First-principles data

At the DFT-PBEsol level, skutterudite iridium triantimonide (-2.4% biaxial strain in the (111) plane) shows a calculated band gap of 0.20 eV.
According to GW (G0W0 from PBE), MgZn$_{3}$Te$_{4}$ (P$\bar{4}$3m) (+1.5% biaxial strain in the (110) plane) has a calculated band gap of 2.03 eV. In the lab, unstrained MgZn3Te4 (alloy, F-43m) shows a band gap of 2.4 eV (UV-vis-NIR transmittance).